DFT (r2SCAN) gives RbK3Os2O6 [P-3] a maximum on-site magnetic moment of 0.70 μ_B, a saturation magnetisation μ_0M_s of 0.00 T and an energy of the lowest non-ferromagnetic order relative to the ferromagnetic state of -1 meV per magnetic atom. DFT (r2SCAN) predicts that La27Ir17Si [P1] (remark: the magnetic order is undecided) has a maximum on-site magnetic moment of 0.02 μ_B, a saturation magnetisation μ_0M_s of 0.01 T and an unsigned degree of spin polarisation at E_F of 7 %. r2SCAN+rVV10 predicts that Hf2VTe2 [I4/mmm] has a maximum on-site magnetic moment of 1.71 μ_B, a saturation magnetisation μ_0M_s of 0.00 T, an unsigned degree of spin polarisation at E_F of 0.00 % and an energy of the lowest non-ferromagnetic order relative to the ferromagnetic state of -9 meV per magnetic atom. DFT (r2SCAN) predicts that Zr15WO32 [I-42m] (remark: the magnetic order is undecided) has a maximum on-site magnetic moment of 0.91 μ_B, a saturation magnetisation μ_0M_s of 0.04 T and an energy of the lowest non-ferromagnetic order relative to the ferromagnetic state of 0.0 meV per magnetic atom. hybrid DFT (HSE06) predicts that Cu3Nb2O8 [P-1] has a maximum on-site magnetic moment of 0.75 μ_B, a saturation magnetisation μ_0M_s of 0.00 T and an energy of the lowest non-ferromagnetic order relative to the ferromagnetic state of -4 meV per magnetic atom. Experimentally, it has an ordered moment of 0.69 μB (triclinic, polar helicoidal magnetic phase, powder, for Cu, 1.6 K). DFT (r2SCAN) gives Fe11Co5 [P4/mmm] a maximum on-site magnetic moment of 2.92 μ_B, a saturation magnetisation μ_0M_s of 2.47 T, an unsigned degree of spin polarisation at E_F of 33 % and an energy of the lowest non-ferromagnetic order relative to the ferromagnetic state of 101 meV per magnetic atom. DFT (r2SCAN) gives MnZn15Ge16P32 [I-4] (remark: the magnetic order is undecided) a maximum on-site magnetic moment of 3.98 μ_B and a saturation magnetisation μ_0M_s of 0.05 T. r2SCAN+rVV10 predicts that Sc5Sb3 [P6_3/mcm] (remark: the magnetic order is undecided) has a maximum on-site magnetic moment of 0.35 μ_B, a saturation magnetisation μ_0M_s of 0.08 T, an unsigned degree of spin polarisation at E_F of 0.00 % and an energy of the lowest non-ferromagnetic order relative to the ferromagnetic state of 2 meV per magnetic atom.